Calculated properties

crystal, space group, case, measured, theory, remark, result
orthorhombic NiAuIn, "Imma, No. 74", -, -, r2SCAN, -, average volume per atom 18.3 Å³/atom
V3S2, I4/mmm, at 6 GPa, -, LDA, -, average DOS within approximately ±0.2 eV of the Fermi level 0.660 states/eV per atom
Ge4SnC3, P3m1, -, -, MACE-MPA-0 (machine-learned potential), -, average volume per atom 16.2 Å³/atom
hexagonal NaBeAs, "P-6m2, No. 187", -, -, SCAN, doubtful: it includes the strain energy of another functional's geometry, E_f -0.50 eV/atom
rhombohedral GeIn2Te4, "R-3m, No. 166", -, -, r2SCAN+rVV10, -, mass density 6.410 g/cm³; average nearest-neighbor distance 2.903 Å; unit cell dimension a 4.239 Å; c-axis length 40.58 Å; mean distance between the indium site and the 6 closest atoms 3.014 Å
monoclinic CuAgGe4P6, "Cm, No. 8", -, -, HSE06, -, average volume per atom 20.1 Å³/atom
monoclinic Rh2Co3Ni, "C2/m, No. 12", "+2% strain along [001], no Poisson relaxation", -, PBEsol, -, lowest Γ-point phonon frequency excluding acoustic modes (imaginary reported as negative) 124.0 cm⁻¹
cubic CaBr2, "Fm-3m, No. 225", -, -, PBEsol, without LO-TO splitting, highest phonon wavenumber at q = 0 (without LO–TO splitting) 128 cm⁻¹
Co2NiCdN, P4/mmm, -, -, PET-OMat-S (machine-learned potential), -, second-order elastic constant C44 69.99 GPa; Poisson's ratio (Voigt–Reuss–Hill average) 0.306; longitudinal wave velocity of the polycrystalline aggregate 5.657 km s⁻¹; transverse wave speed c_T in a polycrystalline solid 2.992 km s⁻¹; θ_D from elastic constants 441.5 K
alpha-PbO2, "Pbcn, No. 60", "ε_[100] = -1%, uniaxial", "unstrained PbO2 (β, P42/mnm): optical gap = 1.7 eV", HSE12+SOC, -, computed VBM–CBM gap 0.84 eV
monoclinic SrSn2Br5Cl, "Cm, No. 8", -, -, PBEsol, -, bulk modulus B_0 18 GPa
monoclinic BaSrLaHfO6, "Cm, No. 8", -, -, HSEsol, -, average volume per atom 15.7 Å³/atom
trigonal In6NP2As3, "P3m1, No. 156", "(0001)-plane biaxial strain: +2%, cell clamped out of plane", -, PBEsol, -, lowest Γ-point phonon frequency excluding acoustic modes (imaginary reported as negative) 28.54 cm⁻¹
NbWCN, Amm2, -, -, PBEsol, -, electron-phonon coupling parameter 0.104; average distance an electron travels between collisions at 300 K 29.55 nm
tetragonal HfCoCuSi2, "I-4m2, No. 119", -, -, MACE-MPA-0 (machine-learned potential), -, lowest Γ-point phonon frequency excluding acoustic modes (imaginary reported as negative) 101.3 cm⁻¹
orthorhombic Li4Mg2Cd2Bi3Sb, "Fmm2, No. 42", -, -, PET-MAD-S 1.6 (machine-learned potential), -, transverse wave speed c_T in a polycrystalline solid 2.047 km s⁻¹; θ_D from elastic constants 228.3 K
hexagonal BaNiIn, "P63/mmc, No. 194", -, -, LDA, -, average DOS within approximately ±0.2 eV of the Fermi level 0.862 states/eV per atom
triclinic AgZn3InO5, "P1, No. 1", -, -, r2SCAN, -, E_f -1.37 eV/atom
tetragonal CsAcF4, "P4/mmm, No. 123", "ε_[001] = +2%, uniaxial", -, PBEsol+SOC, -, E_strain 1.661 meV/atom; uniaxial stress (tension positive) 1.295 GPa
Hf3C2N, P-3m1, +5.4% shear strain between [0001] and [1-100], -, SevenNet-0 (machine-learned potential), without LO-TO splitting, highest phonon wavenumber at q = 0 (without LO–TO splitting) 620 cm⁻¹
MgYScIn, F-43m, -, -, HSE06, without LO-TO splitting, highest phonon wavenumber at q = 0 (without LO–TO splitting) 239 cm⁻¹
M-type YTaO4, -, "+3% strain along [100], no Poisson relaxation", -, PET-OMAD-S (machine-learned potential), -, lowest Γ-point phonon frequency excluding acoustic modes (imaginary reported as negative) 102.3 cm⁻¹
Os3As2, P-3m1, -, -, HISS, -, average DOS within approximately ±0.2 eV of the Fermi level 0.385 states/eV per atom
cubic Cs2KLaI6, "Fm-3m, No. 225", -, -, HSE06, -, largest normal-mode wavenumber at the simulation cell's Brillouin-zone center 140.7 cm⁻¹
AlB2-type ScB2, P6/mmm, -, volume = 10.08 Å³/atom (diffraction), r2SCAN+D3(BJ), -, average volume per atom 9.9 Å³/atom
hexagonal CaCdOSe, "P63mc, No. 186", -, -, HSE06, -, computed VBM–CBM gap 2.14 eV
K2AuCoO4, Pm, -, -, r2SCAN, -, average volume per atom 18.3 Å³/atom
tetragonal TiSe2, "P42/mnm, No. 136", -, TiSe2 (P-3m1): volume = 21.60 Å³/atom (diffraction), AM05, -, average volume per atom 22.0 Å³/atom
cubic NbOsSb, "F-43m, No. 216", -, -, TPSSh, -, computed min. direct gap 2.123 eV
monoclinic Ba2SrPbTe4, "P2/m, No. 10", -, -, vdW-DF3-opt1, -, hole effective mass (harmonic mean over directions) 0.539 m_0
orthorhombic In2SSe2, "Imm2, No. 44", -, -, PBEsol+D4, -, m_e* 0.10 m_0
monoclinic KLiSnS2, "C2/m, No. 12", -, -, PBEsol, doubtful, hole effective mass (harmonic mean over directions) 3.030 m_0